First-principles data

| compound | symmetry | system | observed | functional | remark | highest-frequency Γ mode without LO–TO splitting [1/cm] |
|---|---|---|---|---|---|---|
| CdZn3S4 | P3m1 | - | - | LDA | without LO-TO splitting | 371 |
| trigonal Ge3C | P3m1 | - | - | PBE | without LO-TO splitting | 595 |
| SnGeSi6 | R3m | at 1 GPa | - | GFN1-xTB (tight binding) | without LO-TO splitting | 463 |
| WS2 | - | 2D sheet, biaxially strained in plane by -1% | - | Stillinger-Weber (force field) | without LO-TO splitting | 486 |
| tetragonal TiTaN2 | P4/mmm | - | - | CHGNet 0.3.0 (machine-learned potential) | without LO-TO splitting | 318 |
| NbP | I41md | - | highest zone-centre phonon 389.2 cm⁻¹ (non-centrosymmetric body-centred tetragonal (NbAs type), single crystal, 300 K, polarized micro-Raman) | LDA | without LO-TO splitting | 395 |
| orthorhombic ZnV3 | Pmm2 | - | - | PBEsol | without LO-TO splitting | 279 |
| zinc-blende AlP | - | - | zone-centre TO phonon 439.4 cm⁻¹ (zincblende, single crystal) | PET-MAD-S 1.6 (machine-learned potential) | without LO-TO splitting | 434 |
| rhombohedral SiC | R-3m | +0.8% strain applied along the [11-20] axis | unstrained SiC (3C (zinc blende), F-43m): highest zone-centre phonon 797.5 cm⁻¹ (292 K, FTIR reflectance) | PBE | without LO-TO splitting | 870 |
| wurtzite GaN | P6_3mc | 12 GPa | GaN (P63mc) at ambient pressure: highest zone-centre phonon 692 cm⁻¹ (300 K, inelastic x-ray scattering) | PBEsol | without LO-TO splitting | 729 |
| rhombohedral Ni4CoSi10 | R-3m | - | - | GFN1-xTB (tight binding) | without LO-TO splitting | 342 |
| trigonal NbTiHfN3 | P3m1 | - | - | optB88-vdW | without LO-TO splitting | 550 |